DFT results

compound & space group & lab value & theory & magnetic moment per atom [μB per atom] \\
\hline
Hf$_{2}$Zr$_{3}$In$_{3}$ & Immm & - & r2SCAN & 0.00 \\
CrNb$_{3}$S$_{6}$ & P6$_{3}$22 & saturation moment per atom = 0.32 μB (hexagonal Nb3CoS6 type, single crystal, 2 K, SQUID magnetometry) & r2SCAN+rVV10 & 0.30 \\